According to r2SCAN+rVV10, Ti2SnS2Se4 (space group C2) has an average DOS within approximately ±0.2 eV of the Fermi level of 0.139 states/eV per atom. According to DFT-HSE06, ordered Mg2PtIn0.5Al0.5 (space group P-6m2) has an average DOS within approximately ±0.2 eV of the Fermi level of 0.249 states/eV per atom. According to N12, TiTa2Mo (space group P4/mmm) has an average DOS within approximately ±0.2 eV of the Fermi level of 1.390 states/eV per atom, a Fermi velocity averaged over the Fermi surface of 3.813 10⁵ m/s, a C11 of 304.9 GPa, a C12 of 136.4 GPa, a C13 of 131.2 GPa and a C33 of 265.4 GPa. At the SG4 level, InCdSr (space group C2/m) shows an average DOS within approximately ±0.2 eV of the Fermi level of 0.467 states/eV per atom. According to WC, Zr2N (space group I41/amd) has an average DOS within approximately ±0.2 eV of the Fermi level of 0.416 states/eV per atom. At the DFT-r2SCAN level, L21 Co2MnGe (7.5 GPa) shows an average DOS within approximately ±0.2 eV of the Fermi level of 0.297 states/eV per atom, a Fermi velocity averaged over the Fermi surface of 5.599 10⁵ m/s, a spin polarization P close to the Fermi level of 86.73 % and a largest single-site spin moment (m_max) of 3.192 μ_B. Experimentally, Co2MnGe (Fm-3m) at ambient pressure has an ordered moment of 3.61 μB (for Mn, spin moment, neutron scattering). At the revTPSS level, Cu2STe (space group R3m) shows an average DOS within approximately ±0.2 eV of the Fermi level of 0.791 states/eV per atom and a Fermi velocity averaged over the Fermi surface of 4.658 10⁵ m/s. According to DFT-PBEsol, Zn2GaAl (space group C2/m) (at 4 GPa) has an average DOS within approximately ±0.2 eV of the Fermi level of 0.295 states/eV per atom and a Fermi velocity averaged over the Fermi surface of 13.66 10⁵ m/s. At the DFT-HSE06 level, NiLiTe2 (space group R-3m) shows an average DOS within approximately ±0.2 eV of the Fermi level of 0.596 states/eV per atom and a Fermi velocity averaged over the Fermi surface of 4.835 10⁵ m/s. According to DFT-r2SCAN, VB2 (vanadium diboride) (space group R-3m) (uniaxial strain ε = +0.8% along [0001]) has an average DOS within approximately ±0.2 eV of the Fermi level of 0.189 states/eV per atom, an energy difference ΔE with respect to the unstrained lattice of 0.994 meV atom⁻¹ and an applied uniaxial stress (σ > 0 for tension) of 4.510 GPa. According to DFT-PBEsol, Mo2TiCN2 (space group I4mm) has an average DOS within approximately ±0.2 eV of the Fermi level of 0.381 states/eV per atom, a free-carrier plasma energy averaged over all directions of 4.923 eV, an ab-plane unscreened plasma frequency of 5.857 eV, a ħω_p,c of 2.030 eV, a ρ0λ averaged over transport directions of 11.03 10⁻¹⁶ Ω m² and a basal-plane ρλ of 7.918 10⁻¹⁶ Ω m². According to BEEF-vdW, Co2Si (dicobalt silicide) (space group P-62m) (constrained to the Pd2Si lattice) has an average DOS within approximately ±0.2 eV of the Fermi level of 1.199 states/eV per atom, a spin polarization P close to the Fermi level of -78.11 % and a largest single-site spin moment (m_max) of 1.443 μ_B. At the DFT-PBEsol level, Ga3B2P3Sb2 (space group R3m) (under biaxial strain of +1% in the (0001) plane, other dimensions fixed) shows an average DOS within approximately ±0.2 eV of the Fermi level of 0.119 states/eV per atom, an energy difference ΔE with respect to the unstrained lattice of 2.202 meV atom⁻¹ and an average of the two in-plane principal stresses (tension taken as positive) of 1.736 GPa. At the HSE06+D3(BJ) level, ReNbS3Se (space group P3m1) shows an average DOS within approximately ±0.2 eV of the Fermi level of 0.510 states/eV per atom. According to DFT (LDA), Pt3Hf5 (space group P-4m2) (under uniaxial strain of +3% in the [001] direction, other dimensions fixed) has an average DOS within approximately ±0.2 eV of the Fermi level of 0.718 states/eV per atom, an energy difference ΔE with respect to the unstrained lattice of 17.48 meV atom⁻¹ and an applied uniaxial stress (σ > 0 for tension) of 10.05 GPa. According to DFT-HSE06, MnAu2Ga (space group Fm-3m) (+2.4% uniaxial strain along [110], other dimensions held) has an average DOS within approximately ±0.2 eV of the Fermi level of 0.276 states/eV per atom, a spin polarization P close to the Fermi level of -15.69 %, a largest single-site spin moment (m_max) of 4.529 μ_B, an energy difference ΔE with respect to the unstrained lattice of 3.821 meV atom⁻¹ and an applied uniaxial stress (σ > 0 for tension) of 3.017 GPa. According to DFT-HSE06, PdRuSi2 (space group P4/mmm) has an average DOS within approximately ±0.2 eV of the Fermi level of 0.257 states/eV per atom and a Fermi velocity averaged over the Fermi surface of 7.441 10⁵ m/s. According to DFT-r2SCAN, Ga2Au2ScCa (space group P-3m1) (2 GPa) has an average DOS within approximately ±0.2 eV of the Fermi level of 0.364 states/eV per atom. At the DFT-r2SCAN level, RhLaSi (space group P4/nmm) shows an average DOS within approximately ±0.2 eV of the Fermi level of 0.267 states/eV per atom. According to DFT (LDA), Au2TlSb (space group R-3m) has an average DOS within approximately ±0.2 eV of the Fermi level of 0.473 states/eV per atom and a Fermi velocity averaged over the Fermi surface of 9.610 10⁵ m/s. According to optB86b-vdW, NiPt (space group R-3m) has an average DOS within approximately ±0.2 eV of the Fermi level of 1.504 states/eV per atom, a Fermi velocity averaged over the Fermi surface of 3.239 10⁵ m/s, a spin polarization P close to the Fermi level of -63.50 % and a largest single-site spin moment (m_max) of 0.751 μ_B. When Ni0.5Pt0.5 (alloy, Fm-3m) is measured, the ordered moment is 0.28 μB (for Ni, magnetic diffuse neutron scattering). At the r2SCAN+SOC level, Ti2AlC (space group R-3m) shows an average DOS within approximately ±0.2 eV of the Fermi level of 0.326 states/eV per atom and a Fermi velocity averaged over the Fermi surface of 4.364 10⁵ m/s. According to BLYP, ZnAu2Ag3 (space group P4/mmm) (constrained to the Mg3Au2Zn lattice) has an average DOS within approximately ±0.2 eV of the Fermi level of 0.292 states/eV per atom. At the OFR2 level, L12 Pt3Mn (space group Pm-3m) (under biaxial strain of +2% in the (111) plane) shows an average DOS within approximately ±0.2 eV of the Fermi level of 0.785 states/eV per atom, a Fermi velocity averaged over the Fermi surface of 4.182 10⁵ m/s, a spin polarization P close to the Fermi level of 18.97 %, a largest single-site spin moment (m_max) of 3.897 μ_B, an energy difference ΔE with respect to the unstrained lattice of 13.32 meV atom⁻¹ and an average of the two in-plane principal stresses (tension taken as positive) of 7.342 GPa. Experimentally, unstrained Pt3Mn (Cu3Au type, Pm-3m) has an ordered moment of 3.64 μB (for Mn, ordered state).